At the r2SCAN meta-GGA level, trigonal LiCuThI₆ in P3, no. 143 shows a highest hole effective mass in any crystal direction of 22.36 m₀, a hole density-of-states effective mass of 4.22 m₀, an energy separation between the highest and second-highest valence bands at the VBM k-point of 0.01 eV, a closest approach in energy of the top valence band to the next lower band around the VBM of 0.00 eV and a mean valence-band hole mass parallel to the layers of 1.44 m₀. At the r2SCAN meta-GGA level, orthorhombic KBaRu₄As₄ in Cmmm, no. 65 shows a net magnetization of 0.00 μB/atom. According to r2SCAN+D4, monoclinic ScPS₄ in C2/m, no. 12 has a volume per atom of 22.8 Å^3/atom. At the r2SCAN+rVV10 level, AlPS4 in P222 shows a volume per atom of 25.2 Å^3/atom. Measurements on it find a volume of 23.99 Å³/atom (diffraction). At the a relaxation time of 10 fs in r2SCAN with spin-orbit coupling level, vacancy-ordered double perovskite Rb₂PdCl₆ shows an n-type PF_max (600 K, τ = 10 fs) of 23.2 μW/(cm K²) and a maximum p-type power factor at 600 K (τ = 10 fs) of 42.8 μW/(cm K²). At the r2SCAN+rVV10 level, rhombohedral LiMgCl₃ in R3̄, no. 148 shows an E_form of -2.18 eV atom⁻¹. At the r2SCAN meta-GGA level, SrF2 in Pnma (remark: without LO-TO splitting) shows a highest Γ-point phonon frequency of 375 1/cm. In experiments on SrF2 (fluorite, Fm-3m), the highest zone-centre phonon is 383 cm⁻¹ (300 K). According to r2SCAN meta-GGA, tetragonal Ta₄Ni₂H₃ in P4̄m2, no. 115 has a highest Γ-point phonon frequency without LO–TO splitting of 1482 1/cm, a min. optical phonon freq. of 75 1/cm and a frequency of H vibrating in phase with its periodic images of 1359 1/cm. At the r2SCAN meta-GGA level, rhombohedral CaLa₃P₂Te₂ in R3̄m, no. 166 shows an E_form of -1.90 eV atom⁻¹. At the r2SCAN meta-GGA level, orthorhombic YRh₂Zn₃ in Imma, no. 74 (no spin) shows a volume per atom of 16.3 Å^3/atom. According to r2SCAN meta-GGA, alpha-Li₃BN₂ has a high-frequency dielectric constant ε_∞ of 3.65. According to r2SCAN meta-GGA, tetragonal KAcO₂ in I4₁/amd, no. 141 has a net magnetization of 0.00 μB/atom.